Computed values

Compound, Symmetry, Case, Method, Remark, Result, experiment
rhombohedral ZrSnO3, R3m, -0.5% (0001) biaxial strain, DFT (PBEsol), -, energy difference ΔE with respect to the unstrained lattice 0.692 meV per atom; average in-plane stress (σxx + σyy)/2 (tensile > 0) -1.341 GPa, -
rhombohedral HfBaO2, R3m, -, DFT (PBE), -, ΔHf -2.29 eV/atom, -
tetragonal TiCuRbN2, P-4m2, uniaxial [100] strain of +1.5%, r2SCAN meta-GGA, -, unit-cell edge length c 6.492 Å; mass density 4.433 g/cm^3; mean distance to the closest neighbouring atom 2.199 Å; minimum distance from Rb to its nearest neighbors 2.931 Å; maximum first-shell Rb–neighbour separation r_max 3.640 Å; average lateral strain -0.394 %, -
tetragonal WTeO6, P4/mmm, under 3 GPa pressure, LAK, -, calculated smallest valence-to-conduction band gap at the same k-point 1.521 eV, -
cubic Ni7Hf4Ge6, Im-3m, -, DFT (PBEsol), -, mean density of states in a window of roughly ±0.4 eV centred on EF 0.737 states/eV per atom, -
monoclinic PtVTe4, P2/m, "+1.5% strain along [001], no Poisson relaxation", DFT-LDA, -, magnetization M 0.26 μ_B/atom, -
rhombohedral CdGePSb, R3m, -, DFT (PBEsol), -, V/N 26.8 Å³/atom, -
tetragonal CrN (chromium nitride), I4/mmm, +2.4% (001) biaxial strain, DFT-LDA, -, relative change in the (001) interplanar spacing -0.750 %, -
hexagonal In2Co2O5, P63/mmc, -, r2SCAN meta-GGA, -, magnetization M 0.00 μ_B/atom, -
orthorhombic PtAs2 (platinum diarsenide), Pnnm, -, RPBE, -, mean density of states in a window of roughly ±0.2 eV centred on EF 0.152 states/eV per atom, -
Nb3MoCo8, P-4m2, at 6 GPa, DFT (PBE), -, ΔV/V -2.652 %, -
trigonal ordered W0.5Mo0.5Se1.5Te0.5, P3m1, -3.6% (0001) biaxial strain, PBE+D3(BJ), -, energy difference ΔE with respect to the unstrained lattice 38.77 meV per atom; average in-plane stress (σxx + σyy)/2 (tensile > 0) -8.731 GPa, -
rhombohedral Ni2MnFe2, R-3m, -, DFT (PBEsol), doubtful, V/N 10.3 Å³/atom, -
cubic Co3S4 (tricobalt tetrasulfide), Fd-3m, +2% (001) biaxial strain, WC, -, V/N 14.1 Å³/atom, unstrained Co3S4 (Fd-3m): volume = 14.84 Å³/atom (diffraction)
tetragonal Cd2PbF6, I4/mmm, "(001) in-plane biaxial strain of +3%, no out-of-plane cell relaxation", DFT (PBE), -, average in-plane stress (σxx + σyy)/2 (tensile > 0) 4.963 GPa, -
hexagonal MoVS2Te2, P-6m2, -, DFT (PBE), -, magnetization M 0.08 μ_B/atom, -